First-principles data

Q: What does rVV10 give for β-tungsten oxide (W₁₀O₂₉)?
A: The net moment is 0.00 μB/atom.

In experiments on PbHfO3 (Pbam), a = 5.84, b = 11.706, c = 8.175 Å (diffraction, on the paper's own axes).
Q: What does vdW-DF2 give for antiferroelectric orthorhombic PbHfO₃?
A: The lattice constant a is 5.993 Å, the lattice constant b is 11.979 Å and the lattice constant c is 8.392 Å.

In experiments on SrF2 (Fm-3m), the zone-centre TO phonon is 219 cm⁻¹ (fluorite, 298 K).
Task: estimate the PBE+D3 result for cubic SrF₂ in #225.
Answer: TO phonon at Γ 206 cm⁻¹

Task: estimate the OFR2 result for chalcopyrite CdSiP₂.
Answer: isotropic shear modulus 40.4 GPa, isotropic Young's modulus 104 GPa, isotropic Poisson's ratio 0.289, elastic constant C11 124 GPa, elastic constant C12 60.1 GPa and elastic constant C13 66.5 GPa